crystal, space group, case, method, remark, result, measured
Ca2La4Ge2ON, #139, -, HSE06, -, computed band gap 0.0 eV, -
Li3Ti3Ir3SnSi2, #44, -, PBEsol, doubtful, effective mass of electrons 0.81 m₀, -
Sr2P2O7, #12, -, PBEsol, -, average volume per atom 15 Å3/atom, Sr2P2O7 (Pna21): volume 14.42 Å³/atom (diffraction)
Ti2AlN, P63/mmc, -, HISS, -, density of electronic states g(E) within roughly 0.2 eV on either side of the Fermi level 0.337 states/eV per atom, -
Mn2CoGe, #216, -, rSCAN, "doubtful: the run may have ended in a false, metastable or unconverged electronic or spin state", density of electronic states g(E) within roughly 0.2 eV on either side of the Fermi level 0.485 states/eV per atom; avg. Fermi velocity vF 4.028 10⁵ m/s; spin polarization near EF -23.47 %; maximum site-projected spin moment 3.776 Bohr magnetons, -
Na2Ga2O2SSe, #6, "ε_biax = +2% in the (001) plane, all other strains zero", HISS, -, computed band gap 4.0 eV, -
SrO4, #10, -, LDA, -, lowest zone-center optical phonon frequency (negative if imaginary) 22.02 cm^-1, -
InGa2B2P5, #160, -, HSE06, -, computed direct band gap 0.861 eV; directional harmonic mean hole mass ⟨1/mh*⟩⁻¹ 0.337 m₀, -